Relaxed structures from a DFT study of Pb on Si's site in ZrSiO4 (I41/amd)

They can include metastable forms and reference structures, such as a clean host or a free molecule. Learned potentials proposed many of the starting structures, and made any amorphous part.

A periodic cell (O64PbSi15Zr16), relaxed in r2SCAN with forces of up to 0.57 eV/Å left:
96
Lattice="6.6226 -6.6226 5.988 6.6226 6.6226 5.988 -6.6226 -6.6226 5.988" pbc="T T T"
O -1.21 -1.622 2.66
O 1.23 -1.584 2.691
Si -0.004 -1.641 3.744
O 1.404 1.339 3.694
Zr 3.442 1.632 3.842
O 3.319 -2.88 4.173
O 3.391 -0.45 4.167
O 0.004 -2.892 4.787
O -0.064 -0.484 4.885
Zr 0.006 -4.968 5.235
Si 3.316 -1.658 5.237
O 4.49 -5.032 5.587
O 2.082 -4.97 5.685
O -4.555 -4.943 5.677
O -2.097 -4.941 5.686
O 4.589 1.651 5.708
O 2.133 1.679 5.801
O 2.09 -1.654 6.297
O 4.524 -1.588 6.307
Zr 6.605 -1.536 6.63
Si -3.326 -4.984 6.741
Si 3.334 -4.977 6.728
Zr -0.005 -1.688 6.715
Zr 6.629 5.018 6.703
O 6.327 -3.568 6.778
Si 3.375 1.661 6.802
O 6.614 -6.21 6.925
O 0.012 -6.186 7.137
O 0.017 -3.761 7.135
O 6.652 0.477 7.176
O 6.644 2.909 7.179
O -3.298 -6.203 7.803
O 3.354 -6.183 7.811
O -3.471 -3.789 7.848
O 3.387 -3.746 7.784
O 3.371 0.436 7.859
O 3.398 2.887 7.856
Zr -3.311 -8.28 8.226
Zr 3.335 -8.263 8.232
Si 0.049 -4.972 8.214
Pb 6.935 -4.671 8.22
Zr 3.315 -1.662 8.228
Si 6.625 1.697 8.247
O -1.212 -8.221 8.6
O 1.238 -8.2 8.607
O 7.808 -1.818 8.613
O -1.233 -1.728 8.63
O 1.22 -1.705 8.619
O 5.394 -1.647 8.657
O 1.262 -4.953 9.282
O -1.173 -4.946 9.283
O 5.409 1.657 9.322
O 7.836 1.666 9.325
O 5.391 -4.976 9.534
Si 0.011 -8.22 9.66
Si 0 -1.692 9.682
Si 6.613 -1.677 9.719
Zr 9.907 1.646 9.742
Zr 3.37 -4.969 9.76
Zr 3.321 1.663 9.753
O 3.303 -2.873 10.145
O 9.889 -0.47 10.128
O 3.299 -9.492 10.154
O 3.319 -7.056 10.169
O 9.956 -2.898 10.162
O 3.294 -0.43 10.172
O 0.019 -9.465 10.658
O -0.007 -0.446 10.691
O 0.001 -7.006 10.754
O 0.011 -2.878 10.789
O 6.657 -2.908 10.781
O 6.656 -0.449 10.775
Zr -0.041 -11.606 11.119
Si 3.303 -8.281 11.226
Zr 0.056 -4.919 11.223
Si 3.311 -1.663 11.224
Si 9.937 -1.67 11.222
Zr 6.613 -5.018 11.338
O 2.096 -4.959 11.659
O 4.529 -4.983 11.756
O 2.073 -8.261 12.284
O 4.503 -8.33 12.32
O 2.1 -1.673 12.301
O 4.546 -1.678 12.273
O 8.727 -1.675 12.296
O 11.162 -1.655 12.279
Zr 6.635 -1.652 12.696
Si 3.284 -4.973 12.765
O 6.624 -6.213 13.187
O 6.628 -3.738 13.169
O 3.245 -6.206 13.818
O 3.272 -3.753 13.829
Zr 3.306 -8.289 14.215
Si 6.629 -4.967 14.219
O 5.384 -4.977 15.251
O 7.857 -4.966 15.27

A periodic cell (O64PbSi15Zr16, charge +2), relaxed in r2SCAN with forces of up to 0.37 eV/Å left:
96
Lattice="6.6226 -6.6226 5.988 6.6226 6.6226 5.988 -6.6226 -6.6226 5.988" pbc="T T T"
O -1.252 -1.755 2.723
O 1.192 -1.602 2.7
O 1.454 1.313 3.627
Si -0.024 -1.674 3.782
Zr 3.515 1.589 3.887
O 3.287 -2.9 4.15
O 3.35 -0.475 4.18
O 0.007 -2.911 4.832
O -0.049 -0.497 4.904
Zr 0.004 -4.968 5.236
Si 3.275 -1.691 5.239
O 2.062 -4.963 5.648
O 4.472 -5.034 5.564
O -2.189 -4.948 5.648
O 4.641 1.64 5.728
O 2.184 1.649 5.781
O -4.774 -5.03 5.996
O 2.069 -1.691 6.33
O 4.496 -1.605 6.29
Zr 6.552 -1.46 6.591
Si 3.301 -4.993 6.696
Si -3.332 -5.037 6.775
O 6.219 -3.519 6.846
Zr -0.01 -1.672 6.775
Si 3.415 1.644 6.801
Zr 6.573 5.002 6.837
O -0.01 -6.169 7.138
O 6.703 0.52 7.147
O 0.006 -3.742 7.155
O 6.652 2.94 7.18
O 6.109 -6.06 7.661
O 3.236 -6.216 7.761
O 3.373 -3.775 7.775
O -3.186 -6.218 7.855
O -3.471 -3.797 7.863
O 3.376 0.427 7.862
O 3.4 2.867 7.855
Zr -3.319 -8.304 8.221
Zr 3.294 -8.295 8.233
Si 0.062 -4.956 8.217
Pb 7.388 -4.245 8.18
Zr 3.289 -1.667 8.238
Si 6.643 1.713 8.242
O -1.226 -8.221 8.594
O 1.213 -8.186 8.593
O 7.792 -1.866 8.607
O 5.373 -1.535 8.617
O -1.221 -1.596 8.707
O 1.205 -1.59 8.708
O 5.515 -5.443 8.923
O -1.128 -4.898 9.316
O 1.291 -4.944 9.276
O 5.425 1.648 9.315
O 7.854 1.667 9.307
Si -0.005 -8.173 9.65
Zr 3.362 -5.017 9.639
Si 6.556 -1.687 9.698
Zr 3.344 1.643 9.71
Zr 9.912 1.644 9.683
Si -0.003 -1.559 9.8
O 3.314 -7.093 10.146
O 3.321 -2.885 10.12
O 9.86 -0.468 10.12
O 3.217 -9.542 10.188
O 9.971 -2.906 10.152
O 3.25 -0.421 10.199
O 6.55 -3.059 10.575
O 0.009 -9.405 10.672
O -0.012 -6.955 10.734
O 0.008 -2.799 10.845
O 6.654 -0.51 10.796
O -0.034 -0.353 10.926
Zr -0.122 -11.457 11.114
Si 3.281 -8.306 11.235
Zr 0.118 -4.853 11.221
Si 3.28 -1.679 11.226
Si 9.917 -1.682 11.219
Zr 6.742 -5.074 11.311
O 4.61 -5 11.537
O 2.166 -4.957 11.607
O 4.5 -8.352 12.328
O 2.058 -8.264 12.306
O 4.535 -1.702 12.255
O 8.684 -1.739 12.266
O 2.073 -1.642 12.332
O 11.129 -1.641 12.309
Si 3.403 -4.972 12.656
Zr 6.609 -1.644 12.709
O 6.672 -3.735 13.119
O 6.667 -6.182 13.183
O 3.361 -6.192 13.745
O 3.373 -3.764 13.746
Zr 3.349 -8.245 14.22
Si 6.669 -4.932 14.214
O 5.412 -4.927 15.243
O 7.859 -4.933 15.325

A periodic cell (O64PbSi15Zr16, charge +4, atomic moments summing to 1.7 μB), relaxed in r2SCAN with forces of up to 0.32 eV/Å left:
96
Lattice="6.6226 -6.6226 5.988 6.6226 6.6226 5.988 -6.6226 -6.6226 5.988" pbc="T T T"
O 1.185 -1.57 2.631
O -1.225 -1.679 2.66
O 1.377 1.323 3.537
Si -0.003 -1.65 3.748
Zr 3.478 1.541 3.89
O 3.277 -2.92 4.145
O 3.314 -0.495 4.183
O 0.015 -2.886 4.79
O -0.054 -0.443 4.841
Zr 0.017 -4.958 5.226
Si 3.252 -1.719 5.232
O 4.519 -5.055 5.624
O -2.167 -4.969 5.604
O 2.08 -4.958 5.652
O 4.617 1.61 5.718
O 2.173 1.64 5.753
O -4.771 -5.045 6.06
O 2.054 -1.702 6.324
O 4.476 -1.654 6.281
Zr 6.504 -1.506 6.569
Si -3.279 -5.084 6.744
Si 3.302 -4.992 6.713
Zr -0.001 -1.655 6.758
Si 3.395 1.633 6.793
Zr 6.621 4.831 6.751
O 6.228 -3.629 6.902
O -0.024 -6.159 7.13
O -0.031 -3.727 7.143
O 6.694 0.459 7.134
O 6.656 2.858 7.162
O 3.274 -6.216 7.789
O -3.342 -3.786 7.808
O 3.354 -3.792 7.816
O 3.361 0.415 7.845
O 3.405 2.862 7.836
O -3.151 -6.229 7.857
O 5.711 -5.967 8.089
Pb 7.74 -3.911 8.142
Zr -3.303 -8.318 8.216
Zr 3.279 -8.31 8.218
Si -0.006 -4.946 8.199
Zr 3.282 -1.669 8.239
Si 6.661 1.636 8.239
O -1.227 -8.244 8.591
O 1.218 -8.194 8.599
O 7.817 -1.767 8.639
O 5.379 -1.55 8.604
O -1.191 -1.585 8.707
O 1.218 -1.601 8.702
O 5.446 -5.252 9.064
O -1.176 -4.91 9.315
O 1.214 -4.949 9.28
O 5.441 1.627 9.3
O 7.87 1.627 9.3
Si -0.009 -8.201 9.642
Zr 3.195 -4.979 9.718
Si 6.535 -1.652 9.716
Zr 3.37 1.637 9.679
Zr 9.932 1.644 9.694
Si 0.025 -1.566 9.799
O 3.309 -2.883 10.126
O 9.937 -2.914 10.124
O 9.91 -0.458 10.128
O 3.259 -9.531 10.167
O 3.308 -7.076 10.155
O 3.267 -0.421 10.187
O 6.57 -3.036 10.568
O -0.004 -9.422 10.685
O -0.033 -6.987 10.729
O 0.022 -2.846 10.815
O 6.645 -0.485 10.81
O -0.003 -0.386 10.951
Zr -0.081 -11.467 11.088
Si 3.282 -8.305 11.235
Zr 0.054 -4.923 11.212
Si 3.301 -1.671 11.22
Si 9.932 -1.694 11.206
Zr 6.741 -5.019 11.333
O 4.582 -4.972 11.542
O 2.125 -4.956 11.627
O 2.058 -8.329 12.316
O 4.519 -8.303 12.312
O 2.093 -1.67 12.317
O 4.549 -1.697 12.253
O 8.704 -1.72 12.267
O 11.156 -1.66 12.29
Si 3.393 -4.955 12.662
Zr 6.62 -1.629 12.716
O 6.686 -3.733 13.123
O 6.676 -6.172 13.171
O 3.357 -6.177 13.744
O 3.354 -3.76 13.756
Zr 3.428 -8.179 14.221
Si 6.679 -4.932 14.217
O 5.424 -4.938 15.247
O 7.871 -4.933 15.329

A periodic cell (O64PbSi15Zr16, charge -2), relaxed in r2SCAN with forces of up to 0.24 eV/Å left:
96
Lattice="6.6226 -6.6226 5.988 6.6226 6.6226 5.988 -6.6226 -6.6226 5.988" pbc="T T T"
O -1.202 -1.627 2.643
O 1.244 -1.63 2.734
Si -0.02 -1.655 3.753
O 1.435 0.91 3.916
Zr 3.327 1.599 3.886
O 3.528 -0.504 4.128
O 3.333 -2.913 4.205
O -0.003 -2.927 4.781
O -0.251 -0.557 4.925
Zr -0.001 -4.984 5.233
Si 3.312 -1.657 5.23
O 4.435 -5.14 5.551
O -2.091 -4.991 5.66
O 2.057 -4.976 5.688
O -4.535 -4.879 5.694
O 4.567 1.638 5.703
O 2.134 1.902 5.86
O 2.047 -1.616 6.242
O 4.468 -1.501 6.339
Zr 6.561 -1.644 6.6
Si -3.293 -4.969 6.748
Si 3.323 -4.976 6.72
O 6.013 -3.551 6.691
Zr -0.038 -1.694 6.727
Zr 6.632 5.086 6.709
Si 3.382 1.715 6.818
O 6.623 -6.195 6.958
O -0.004 -6.193 7.143
O 6.614 0.464 7.143
O -0.018 -3.77 7.151
O 6.636 2.905 7.174
O 3.343 -3.72 7.744
O -3.333 -6.203 7.793
O 3.365 -6.168 7.817
O -3.219 -3.766 7.839
O 3.315 0.47 7.854
O 3.47 2.914 7.896
Zr -3.302 -8.278 8.229
Zr 3.351 -8.242 8.233
Si 0.028 -4.985 8.238
Pb 7.224 -4.5 8.237
Zr 3.311 -1.643 8.219
Si 6.614 1.674 8.221
O -1.19 -8.258 8.582
O 1.259 -8.167 8.583
O -1.23 -1.685 8.642
O 1.221 -1.706 8.616
O 7.804 -1.662 8.597
O 5.37 -1.646 8.681
O -1.184 -4.995 9.318
O 1.264 -4.957 9.28
O 5.407 1.629 9.315
O 7.832 1.638 9.304
O 5.434 -4.947 9.493
Si 0.038 -8.216 9.64
Zr 3.468 -4.957 9.746
Si 0.006 -1.678 9.692
Si 6.613 -1.664 9.71
Zr 9.906 1.624 9.724
Zr 3.305 1.673 9.761
O 3.301 -2.864 10.139
O 9.913 -2.892 10.144
O 9.88 -0.478 10.114
O 3.324 -9.48 10.158
O 3.315 -7.053 10.175
O 3.272 -0.426 10.17
O 0.121 -9.469 10.609
O 0.013 -0.433 10.698
O -0.003 -7.028 10.751
O 0.007 -2.872 10.784
O 6.7 -2.895 10.773
O 6.638 -0.45 10.786
Zr -0.089 -11.564 11.193
Si 3.296 -8.276 11.234
Zr 0.049 -4.931 11.216
Si 3.305 -1.66 11.221
Si 9.93 -1.673 11.212
Zr 6.658 -5.071 11.274
O 2.099 -4.954 11.658
O 4.537 -4.979 11.742
O 2.064 -8.303 12.287
O 4.482 -8.324 12.34
O 2.102 -1.676 12.306
O 4.542 -1.669 12.266
O 11.16 -1.66 12.261
O 8.736 -1.647 12.3
Si 3.292 -4.967 12.749
Zr 6.642 -1.674 12.681
O 6.656 -6.211 13.183
O 6.614 -3.73 13.174
O 3.267 -6.2 13.803
O 3.282 -3.749 13.823
Zr 3.296 -8.297 14.212
Si 6.637 -4.961 14.221
O 5.386 -4.975 15.255
O 7.864 -4.952 15.275

A periodic cell (O64PbSi15Zr16, charge -1, atomic moments summing to 0.8 μB), relaxed in r2SCAN with forces of up to 0.22 eV/Å left:
96
Lattice="6.6226 -6.6226 5.988 6.6226 6.6226 5.988 -6.6226 -6.6226 5.988" pbc="T T T"
O -1.205 -1.621 2.656
O 1.24 -1.612 2.711
Si -0.007 -1.649 3.748
O 1.425 1.1 3.752
Zr 3.393 1.615 3.86
O 3.448 -0.479 4.149
O 3.331 -2.899 4.194
O 0 -2.909 4.786
O -0.129 -0.521 4.909
Zr -0.001 -4.974 5.235
Si 3.315 -1.659 5.237
O 4.454 -5.101 5.562
O -2.099 -4.957 5.674
O 2.066 -4.974 5.687
O -4.551 -4.906 5.691
O 4.58 1.651 5.707
O 2.13 1.743 5.826
O 2.073 -1.642 6.277
O 4.497 -1.527 6.323
Zr 6.589 -1.582 6.612
Si -3.313 -4.981 6.747
Si 3.325 -4.98 6.724
O 6.076 -3.548 6.722
Zr -0.017 -1.69 6.727
Zr 6.635 5.066 6.71
Si 3.378 1.68 6.81
O 6.618 -6.191 6.947
O 0.002 -6.19 7.141
O -0.001 -3.765 7.146
O 6.626 0.474 7.157
O 6.642 2.911 7.178
O -3.296 -6.212 7.792
O 3.353 -6.178 7.815
O 3.361 -3.735 7.762
O -3.36 -3.783 7.856
O 3.351 0.45 7.863
O 3.42 2.9 7.868
Zr -3.304 -8.281 8.228
Zr 3.345 -8.253 8.232
Si 0.04 -4.979 8.227
Pb 7.059 -4.54 8.228
Zr 3.316 -1.655 8.227
Si 6.618 1.689 8.234
O -1.199 -8.243 8.597
O 1.252 -8.177 8.592
O -1.231 -1.711 8.64
O 1.223 -1.698 8.62
O 7.813 -1.712 8.604
O 5.385 -1.645 8.669
O -1.176 -4.971 9.303
O 1.264 -4.956 9.282
O 5.405 1.649 9.319
O 7.832 1.647 9.315
O 5.408 -4.977 9.512
Si 0.031 -8.217 9.65
Si 0.005 -1.684 9.69
Si 6.616 -1.664 9.714
Zr 9.904 1.634 9.731
Zr 3.421 -4.963 9.753
Zr 3.31 1.667 9.756
O 3.304 -2.869 10.141
O 9.889 -0.477 10.12
O 3.312 -9.488 10.152
O 3.318 -7.055 10.175
O 9.926 -2.899 10.16
O 3.288 -0.427 10.177
O 0.091 -9.467 10.633
O 0 -0.437 10.697
O 0.002 -7.016 10.753
O 0.014 -2.872 10.789
O 6.691 -2.903 10.769
O 6.642 -0.45 10.787
Zr -0.07 -11.588 11.153
Si 3.302 -8.283 11.229
Zr 0.057 -4.916 11.223
Si 3.311 -1.663 11.224
Si 9.936 -1.671 11.219
Zr 6.63 -5.046 11.298
O 2.101 -4.959 11.659
O 4.537 -4.973 11.752
O 2.074 -8.292 12.287
O 4.497 -8.33 12.327
O 2.103 -1.67 12.305
O 4.548 -1.685 12.27
O 8.732 -1.661 12.297
O 11.163 -1.656 12.273
Zr 6.639 -1.663 12.692
Si 3.29 -4.968 12.758
O 6.629 -6.212 13.184
O 6.631 -3.736 13.165
O 3.261 -6.205 13.808
O 3.276 -3.752 13.828
Zr 3.305 -8.291 14.216
Si 6.633 -4.964 14.218
O 5.385 -4.969 15.252
O 7.86 -4.966 15.272

A periodic cell (O64PbSi15Zr16, charge +1, atomic moments summing to 0.9 μB), relaxed in r2SCAN with forces of up to 0.47 eV/Å left:
96
Lattice="6.6226 -6.6226 5.988 6.6226 6.6226 5.988 -6.6226 -6.6226 5.988" pbc="T T T"
O 0.793 0.209 1.387
O 1.25 -1.773 2.721
O -1.193 -1.627 2.651
Si 0.005 -1.656 3.747
Zr 3.287 1.659 3.793
O 3.347 -2.874 4.181
O 3.328 -0.437 4.175
O -0.052 -2.866 4.831
O 0.02 -0.448 4.821
Si 3.328 -1.652 5.246
Zr -0.024 -4.922 5.288
O 4.544 -4.906 5.63
O -4.631 -4.932 5.693
O -2.152 -4.941 5.667
O 2.09 -4.934 5.677
O 2.109 1.654 5.734
O 4.554 1.667 5.688
O 2.11 -1.663 6.317
O 4.558 -1.63 6.317
Si -3.366 -4.958 6.746
Si 3.324 -4.947 6.731
Zr -0.002 -1.643 6.714
Zr 6.624 -1.421 6.695
Zr 6.622 4.903 6.726
Si 3.338 1.667 6.767
O 6.118 -6.141 6.986
O -0.014 -6.171 7.182
O -0.018 -3.731 7.161
O 6.619 0.518 7.166
O 6.604 2.899 7.156
O -3.308 -6.185 7.806
O 3.331 -6.175 7.79
O -3.41 -3.73 7.809
O 3.405 -3.727 7.798
O 3.351 0.445 7.84
O 3.34 2.887 7.839
Pb 6.621 -4.049 8.061
Zr -3.299 -8.276 8.243
Zr 3.319 -8.258 8.235
Si -0.006 -4.945 8.242
Zr 3.292 -1.643 8.244
Si 6.609 1.724 8.263
O 1.222 -1.666 8.634
O -1.21 -8.298 8.672
O 1.225 -8.292 8.677
O -1.219 -1.639 8.651
O 5.418 -1.597 8.658
O 7.828 -1.582 8.654
O -1.223 -4.922 9.309
O 1.223 -4.924 9.295
O 5.392 1.69 9.322
O 7.821 1.702 9.326
O 5.345 -4.933 9.463
O 7.9 -4.91 9.476
Si 0.005 -8.28 9.739
Si 0.009 -1.653 9.701
Zr 3.32 1.672 9.735
Zr 9.887 1.677 9.729
Zr 3.338 -4.963 9.772
Si 6.625 -1.542 9.757
O 3.322 -2.852 10.142
O 9.932 -2.847 10.149
O 3.304 -9.494 10.168
O 3.3 -7.06 10.159
O 3.282 -0.415 10.181
O 9.943 -0.409 10.176
O 0.002 -7.023 10.784
O -0.001 -2.854 10.789
O 6.629 -2.807 10.765
O 0.045 -0.424 10.756
O 6.617 -0.353 10.826
O -0.008 -9.476 10.861
Zr -0.044 -11.598 10.991
Si 3.298 -8.273 11.235
Zr 6.625 -4.973 11.201
Zr -0.003 -4.907 11.181
Si 3.317 -1.655 11.236
Si 9.931 -1.644 11.234
O 2.064 -4.95 11.672
O 4.514 -4.98 11.716
O 2.06 -8.265 12.295
O 4.506 -8.266 12.319
O 2.104 -1.726 12.305
O 11.153 -1.688 12.295
O 4.543 -1.643 12.3
O 8.711 -1.636 12.307
Si 3.282 -4.964 12.749
Zr 6.625 -1.634 12.732
O 6.627 -6.196 13.127
O 6.619 -3.719 13.103
O 3.248 -6.183 13.823
O 3.294 -3.749 13.826
Si 6.623 -4.948 14.134
Zr 3.331 -8.265 14.237
O 5.402 -4.955 15.22
O 7.829 -4.934 15.231

A periodic cell (O64PbSi15Zr16, charge +3, atomic moments summing to 0.8 μB), relaxed in r2SCAN with forces of up to 0.31 eV/Å left:
96
Lattice="6.6226 -6.6226 5.988 6.6226 6.6226 5.988 -6.6226 -6.6226 5.988" pbc="T T T"
O 1.193 -1.571 2.643
O -1.22 -1.69 2.661
O 1.431 1.37 3.6
Si -0.006 -1.651 3.749
Zr 3.5 1.568 3.893
O 3.292 -2.912 4.147
O 3.33 -0.485 4.179
O 0.015 -2.894 4.789
O -0.038 -0.469 4.863
Zr 0.023 -4.958 5.232
Si 3.266 -1.704 5.231
O 4.51 -5.068 5.598
O -2.183 -4.964 5.613
O 2.086 -4.956 5.655
O 4.632 1.621 5.721
O 2.18 1.645 5.767
O -4.796 -5.05 6.074
O 2.067 -1.699 6.325
O 4.49 -1.627 6.28
Zr 6.528 -1.493 6.576
Si 3.317 -4.996 6.716
Zr -0.002 -1.659 6.75
Si -3.292 -5.068 6.759
Si 3.405 1.642 6.792
Zr 6.61 4.868 6.771
O 6.215 -3.581 6.853
O -0.018 -6.164 7.123
O -0.018 -3.731 7.14
O 6.706 0.472 7.14
O 6.666 2.878 7.157
O 3.247 -6.205 7.798
O -3.395 -3.793 7.83
O 3.382 -3.778 7.794
O 3.38 0.421 7.848
O 3.415 2.87 7.838
O -3.166 -6.227 7.856
O 5.886 -5.808 8.066
Pb 7.617 -4.082 8.109
Zr -3.303 -8.308 8.216
Zr 3.296 -8.282 8.221
Si 0.022 -4.951 8.197
Zr 3.291 -1.677 8.238
Si 6.662 1.658 8.235
O -1.221 -8.238 8.583
O 1.222 -8.194 8.584
O 7.808 -1.86 8.622
O 5.383 -1.556 8.611
O -1.203 -1.585 8.702
O 1.215 -1.594 8.698
O 5.431 -5.298 9.219
O -1.157 -4.909 9.306
O 1.237 -4.942 9.274
O 5.443 1.64 9.297
O 7.868 1.649 9.301
Si 0 -8.189 9.63
Zr 3.259 -4.996 9.694
Si 6.556 -1.666 9.708
Zr 3.376 1.641 9.678
Zr 9.92 1.639 9.699
Si 0.015 -1.564 9.791
O 3.312 -2.88 10.123
O 9.973 -2.909 10.142
O 9.886 -0.465 10.117
O 3.247 -9.543 10.17
O 3.299 -7.091 10.159
O 3.258 -0.413 10.188
O 6.565 -2.991 10.646
O 0.012 -9.416 10.665
O -0.021 -6.981 10.725
O 0.015 -2.83 10.821
O 6.663 -0.471 10.78
O -0.009 -0.377 10.938
Zr -0.1 -11.461 11.07
Si 3.282 -8.316 11.233
Zr 0.084 -4.906 11.198
Si 3.295 -1.669 11.216
Si 9.934 -1.683 11.211
Zr 6.722 -5.027 11.293
O 2.135 -4.96 11.621
O 4.582 -4.98 11.567
O 2.056 -8.319 12.308
O 4.51 -8.326 12.318
O 2.086 -1.664 12.314
O 4.54 -1.689 12.254
O 8.71 -1.718 12.268
O 11.158 -1.636 12.291
Si 3.382 -4.966 12.672
Zr 6.623 -1.643 12.686
O 6.683 -3.733 13.121
O 6.671 -6.178 13.16
O 3.341 -6.19 13.751
O 3.349 -3.764 13.761
Zr 3.39 -8.222 14.221
Si 6.681 -4.939 14.199
O 5.422 -4.939 15.233
O 7.869 -4.942 15.318

A periodic cell (O64PbSi15Zr16), relaxed in r2SCAN with forces of up to 0.19 eV/Å left:
96
Lattice="6.6226 -6.6226 5.988 6.6226 6.6226 5.988 -6.6226 -6.6226 5.988" pbc="T T T"
O -1.222 -1.554 2.676
O 1.208 -1.614 2.67
Si -0.003 -1.626 3.747
Zr 3.288 1.665 3.793
O 3.319 -2.861 4.179
O 3.312 -0.425 4.178
O -0.017 -2.872 4.794
O 0.024 -0.448 4.866
Zr -0.011 -4.959 5.241
Si 3.312 -1.643 5.245
O -4.508 -4.965 5.609
O -2.092 -4.964 5.689
O 4.543 -4.956 5.673
O 2.089 -4.946 5.692
O 4.534 1.666 5.686
O 2.097 1.66 5.789
O 2.1 -1.667 6.322
O 4.535 -1.617 6.307
Si -3.339 -4.96 6.738
Si 3.322 -4.962 6.747
Zr -0.008 -1.665 6.718
Zr 6.624 -1.559 6.654
Zr 6.619 4.961 6.684
O 6.751 -3.588 6.785
Si 3.342 1.663 6.792
O 6.691 -6.261 6.86
O -0.014 -6.168 7.139
O -0.023 -3.746 7.139
O 6.605 0.471 7.186
O 6.596 2.896 7.187
O -3.382 -6.174 7.813
O 3.341 -6.174 7.824
O 3.404 -3.756 7.836
O -3.38 -3.74 7.806
O 3.371 0.436 7.848
O 3.364 2.889 7.849
Zr -3.333 -8.258 8.232
Zr 3.308 -8.263 8.239
Si -0.046 -4.957 8.217
Pb 6.418 -4.84 8.23
Zr 3.311 -1.653 8.235
Si 6.616 1.685 8.259
O -1.237 -8.183 8.613
O 1.214 -8.189 8.609
O -1.233 -1.708 8.618
O 1.222 -1.725 8.623
O 5.413 -1.747 8.64
O 7.835 -1.682 8.655
O -1.257 -4.957 9.287
O 1.172 -4.944 9.286
O 5.402 1.668 9.333
O 7.827 1.674 9.336
O 7.893 -4.962 9.589
Si -0.011 -8.21 9.668
O 5.217 -5.083 9.722
Si -0.008 -1.69 9.676
Si 6.62 -1.667 9.728
Zr 3.187 -4.962 9.829
Zr 3.326 1.665 9.752
Zr 9.913 1.668 9.759
O 3.313 -9.48 10.158
O 3.243 -7.046 10.169
O 3.279 -2.875 10.166
O 9.945 -2.866 10.16
O 3.317 -0.444 10.151
O 9.936 -0.427 10.169
O -0.013 -9.465 10.648
O -0.002 -0.445 10.675
O -0.007 -7.006 10.771
O -0.018 -2.885 10.782
O 6.601 -2.874 10.818
O 6.608 -0.43 10.778
Zr 0.025 -11.585 11.097
Si 3.299 -8.263 11.231
Zr -0.045 -4.936 11.23
Si 3.301 -1.655 11.23
Si 9.932 -1.651 11.231
Zr 6.621 -4.977 11.363
O 2.032 -4.95 11.697
O 4.497 -4.951 11.827
O 4.519 -8.26 12.297
O 2.084 -8.231 12.297
O 2.079 -1.674 12.29
O 8.71 -1.652 12.294
O 11.148 -1.662 12.302
O 4.517 -1.649 12.299
Zr 6.61 -1.632 12.7
Si 3.239 -4.954 12.801
O 6.623 -6.199 13.192
O 6.619 -3.719 13.187
O 3.214 -6.181 13.855
O 3.218 -3.729 13.857
Zr 3.297 -8.273 14.223
Si 6.612 -4.957 14.224
O 5.378 -4.961 15.266
O 7.857 -4.962 15.255

A periodic cell (O64PbSi15Zr16, charge -2), relaxed in r2SCAN with forces of up to 0.28 eV/Å left:
96
Lattice="6.6226 -6.6226 5.988 6.6226 6.6226 5.988 -6.6226 -6.6226 5.988" pbc="T T T"
O -0.025 -0.044 0.124
O -1.219 -1.72 2.703
O 1.22 -1.728 2.703
Si 0 -1.688 3.774
Zr 3.273 1.685 3.835
O 3.294 -2.861 4.18
O 3.326 -0.433 4.172
O -0.002 -2.902 4.832
O 0.004 -0.44 4.802
Si 3.322 -1.644 5.247
Zr -0.001 -5 5.26
O -4.519 -4.938 5.629
O 4.515 -4.927 5.624
O -2.094 -5.004 5.703
O 2.092 -5.002 5.703
O 4.568 1.638 5.702
O 2.125 1.624 5.823
O 4.533 -1.654 6.321
O 2.095 -1.633 6.294
Si -3.344 -4.963 6.748
Si 3.343 -4.962 6.746
Zr 6.623 -1.822 6.742
Zr 0 -1.678 6.71
Si 3.376 1.64 6.809
Zr 6.621 4.794 6.793
O 6.624 -3.808 6.961
O -0.002 -3.783 7.112
O 6.623 2.719 7.146
O 0 -6.198 7.182
O 6.624 0.314 7.204
O -3.44 -6.18 7.826
O 3.438 -6.183 7.819
O -3.317 -3.74 7.803
O 3.319 -3.743 7.805
O 3.369 0.418 7.875
O 3.427 2.876 7.851
Zr -3.309 -8.285 8.242
Zr 3.308 -8.286 8.248
Pb 6.639 -5.592 8.233
Si 0.001 -4.953 8.233
Zr 3.311 -1.686 8.244
Si 6.623 1.529 8.256
O -1.225 -8.229 8.647
O 1.224 -8.231 8.646
O 1.24 -1.852 8.553
O -1.238 -1.84 8.555
O 5.395 -1.722 8.7
O 7.852 -1.721 8.704
O -1.212 -4.927 9.305
O 1.216 -4.928 9.303
O 5.409 1.615 9.336
O 7.835 1.616 9.337
O 5.276 -4.681 9.625
O 7.978 -4.659 9.635
Si 0.004 -1.575 9.576
Si 0 -8.21 9.709
Zr 3.357 -4.94 9.82
Si 6.622 -1.685 9.754
O 0.018 0 9.777
Zr 3.305 1.666 9.76
Zr 9.938 1.667 9.757
O 3.33 -9.486 10.171
O 3.294 -7.056 10.159
O 3.252 -2.857 10.188
O 9.999 -2.854 10.185
O 3.244 -0.437 10.184
O 10.005 -0.434 10.189
O -0.003 -9.417 10.756
O 0.001 -6.999 10.774
O 0 -2.648 10.808
O 6.623 -0.43 10.796
O 6.617 -2.809 10.917
Zr -0.001 -11.544 11.068
Si 3.301 -8.266 11.235
Zr 0.001 -4.99 11.202
Zr 6.622 -4.89 11.304
Si 3.284 -1.652 11.258
Si 9.961 -1.653 11.258
O 2.057 -4.983 11.688
O 4.499 -4.998 11.809
O 2.091 -8.277 12.309
O 4.528 -8.252 12.283
O 4.522 -1.623 12.313
O 8.721 -1.627 12.311
O 2.105 -1.728 12.358
O 11.133 -1.741 12.363
Zr 6.62 -1.676 12.737
Si 3.249 -4.981 12.796
O 6.627 -6.213 13.144
O 6.622 -3.767 13.161
O 3.197 -3.744 13.837
O 3.251 -6.203 13.862
Zr 3.314 -8.305 14.232
Si 6.625 -5.034 14.263
O 5.33 -4.696 15.206
O 7.917 -4.682 15.207
